cubic Rb2Te was studied in PBEsol, where its lowest Γ-point phonon frequency excluding acoustic modes (imaginary reported as negative) equals 71.86 cm-1.
MoW3Se8 [No. 187] was studied in GFN1-xTB (tight binding), where its hole effective mass mh* harmonically averaged over directions equals 0.798 mₑ.
Within PBEsol, CoIr [No. 166] (biaxially strained by -1% in the (0001) plane) is found to have a unit cell dimension a of 2.609 Å, a length of lattice vector c of 12.48 Å, a volumetric mass density of 17.02 g cm⁻³, a mean distance to the closest neighbouring atom of 2.568 Å, a d_min(Ir–first shell) of 2.568 Å and a first-shell Ir bond distance (max.) of 2.609 Å.
HgNa2O2 [No. 139] was studied in rSCAN, where its volume per atom equals 15.2 A^3/atom. In the lab, it shows a volume of 15.49 Å³/atom (diffraction).
Within r2SCAN+rVV10, 1T-TiSe2 [No. 164] (biaxially strained by -1.6% in the (0001) plane) (remark: without LO-TO splitting) is found to have a top zone-centre optical mode of 316 cm-1.
Within r2SCAN, Sn8Pb2Se5Te5 [No. 8] (biaxially strained by -1.6% in the (001) plane) is found to have a unit cell dimension a of 31.49 Å, a lattice parameter b of 4.322 Å, a length of lattice vector c of 9.085 Å, a volumetric mass density of 6.520 g cm⁻³, a mean distance to the closest neighbouring atom of 2.939 Å and a d_min(Se–first shell) of 2.827 Å.
SnGeSi2O8 [No. 6] was studied in PBE, where its calculated minimum direct energy gap equals 2.254 eV.
Within optB88-vdW, Co6HfGe3Si3 [No. 187] is found to have an average DOS within approximately ±0.4 eV of the Fermi level of 0.646 states/eV per atom.
tetragonal YOCl [P4/nmm] (+2.25% shear strain between [001] and [100]) was studied in r2SCAN, where its calculated band gap Eg equals 5.61 eV.
Within r2SCAN, Ti2MnCdO6 [No. 26] is found to have a maximum local spin moment of 4.540 Bohr magnetons.
An ultrathin sheet of Ga2SeS was studied in PBEsol+D3(BJ) (remark: doubtful), where its ionisation energy equals 5.79 eV.
B1 AgCl (biaxially strained by +2.4% in the (111) plane) was studied in WC+SOC, where its calculated minimum direct energy gap equals 2.881 eV. In experiments on unstrained AgCl (Fm-3m), the smallest direct gap is 5.15 eV (single crystal, direct transition at zone centre).